DFT results

PBE predicts that substitutional nitrogen on the carbon site (N_C) in Si2CGe (P63mc) (1 of 8 replaced) has an average DOS within approximately ±0.4 eV of the Fermi level of 0.218 states/eV per atom. r2SCAN predicts that F substituting for O (next to 4 Mg and 2 Zn) in MgZnO2 (P4/mmm) (1 in 16) (remark: doubtful) has a ΔE_sub of 1.4 eV. LDA gives a neutral Si-on-Ge antisite (site 7 of 7) in Sn4Ge7Si (P3m1) (36-atom cell, from the pure elements) an E_f of 0.2 eV. rev-vdW-DF2 predicts that W2Mo2SeSTe6 (Cm) (remark: doubtful) has a hole effective mass mh* harmonically averaged over directions of 0.610 m_e. r2SCAN predicts that substitutional antimony on the germanium site (Sb_Ge) in Ge3Si3N8 (P31c) (1 of 6 replaced) has a total magnetic moment per cell of 0.999 Bohr magnetons and a largest local magnetic moment (spin contribution) of 0.201 Bohr magnetons. PBE predicts that the (1 1 0) surface of Na2ClF (P4/mmm) (10.6 Å thick) has a conduction band minimum below the vacuum level of 1.7 eV. r2SCAN+rVV10 predicts that MoSeTe (P63mc) has a hole effective mass mh* harmonically averaged over directions of 1.088 m_e. PET-MAD-S 1.6 (machine-learned potential) gives the (010) surface of AuCuSn8 (C222) (5.8 Å film) a surface energy per unit area of 0.3 J/m^2. PBEsol predicts that the (0 0 1) surface of lacunar spinel GaTa4Se8 (10.3 Å thick) has an E_vac − EF of 4.5 eV. HSE03 gives the (0 0 1) surface of NaMgAs (sodium magnesium arsenide) (P4/nmm) (21.6 Å thick) a calculated band gap Eg of 1.5 eV. SevenNet-0 (machine-learned potential) gives a neutral missing thorium atom (V_Th) in ThRu2B2 (thorium ruthenium boride) (Fddd) (30-atom cell, chemical potentials of the pure elements) an E_f of 3.5 eV. PBEsol gives a slab cut parallel to the (10-10) plane of chromium antimonide (thickness of about 10 Å, with substitution of the outermost Sb by As) an average DOS within approximately ±0.2 eV of the Fermi level of 0.476 states/eV per atom, a spin polarisation near the Fermi level of 71.08 % and a largest local magnetic moment (spin contribution) of 3.694 Bohr magnetons. SevenNet-0+D3(BJ) (machine-learned potential) gives Sr2HfSnO6 (strontium hafnium tin oxide) (I4/m) a cell volume per atom of 14 Å³/atom. r2SCAN+rVV10 gives the (11-20) surface of MoRuN2 (molybdenum ruthenium nitride) (P63/mmc) (7.1 Å thick) an average DOS within approximately ±0.2 eV of the Fermi level of 0.523 states/eV per atom. MS2 predicts that TaWGeSi3 (Amm2) has an average DOS within approximately ±0.2 eV of the Fermi level of 0.241 states/eV per atom. PBEsol gives YCo2B2 (yttrium cobalt boride) (I4/mmm) an average DOS within approximately ±0.4 eV of the Fermi level of 0.380 states/eV per atom. PET-MAD-S 1.6 (machine-learned potential) gives the (0 0 1) surface of WMoC (tungsten molybdenum carbide) (P21/c) (12.2 Å thick) a surface energy per unit area of 3.3 J/m^2. r2SCAN predicts that α-Hg3S2Cl2 has an a of 9.051 Å. Experiment gives it a = 8.94 Å (Guinier powder X-ray diffraction). PBEsol predicts that ScBiAl2O6 (R3) has a hole effective mass mh* harmonically averaged over directions of 1.597 m_e. PBEsol predicts that Ti2NbAl9 (C2/m) has an a of 9.387 Å, a cell parameter along the b axis of 3.816 Å and a c-axis length of 11.44 Å. MACE-MPA-0 (machine-learned potential) gives NiAgCu4 intermetallic (Cm) an E_f of 0.1 eV atom⁻¹. PBE predicts that substitutional bismuth on the tellurium site (Bi_Te) in potassium telluride (Immm) ((110)-oriented, in-plane biaxial strain of +1%, 1 of 8 sites doped) has a total magnetic moment per cell of 1 Bohr magnetons and a largest local magnetic moment (spin contribution) of 0.233 Bohr magnetons. PBEsol predicts that Mn substituting for Sn in SnGe (R-3m) (1 in 14) has an a of 4.195 Å, a c-axis length of 21.78 Å, an average distance from the impurity site to the 4 nearest atoms of 2.522 Å and a per-atom volume change ΔV/V0 of -3.877 %. rSCAN predicts that Ga4TeSeS2 (Pm) has an E_f of -0.6 eV atom⁻¹.